In the lab, MnCoP (Pnma) shows a = 5.937, b = 3.5, c = 6.716 Å (diffraction, on the paper's own axes). At the DFT-PBEsol level, MnCoP (Pnma) shows a lattice constant a of 5.771 Å, a lattice constant b of 3.412 Å, a lattice constant c of 6.592 Å, a density of 7.411 g/cm³, a mean distance to the nearest neighbour of 2.228 Å and a shortest distance between two atoms of 2.157 Å.
At the DFT-r2SCAN level, Mn2Pt3Ni3 (P4mm) shows a density of states within about 0.4 eV of the Fermi level of 0.590 states/eV per atom, a spin polarisation near the Fermi level of -16.78 % and a largest spin moment on one atom of 3.808 μB.
According to DFT-PBE, TiNi2Al3 (P-3m1) has a density of states within about 0.4 eV of the Fermi level of 0.768 states/eV per atom.
At the DFT-PBEsol level, HfZr2O6 (C2) shows a mean distance from Zr to its 4 nearest neighbours of 1.957 Å.
According to DFT-PBE, GeSi2N4 (I-42d) (remark: doubtful: it includes the strain energy of another functional's geometry) has an energy of formation of -0.6 eV/atom.
According to DFT-PBEsol, W4Ag (I4/mmm) has a volume of 16 Å³/atom.
According to PET-OMat-S (machine-learned potential), TaNi3 (Pmmn) has an energy of formation of -0.4 eV/atom.
According to DFT (LDA), a neutral S vacancy in rock-salt MgS (Fm-3m) (32-atom cell, Mg-rich) (remark: doubtful: it includes the strain energy of another functional's geometry) has a defect formation energy of 1.4 eV.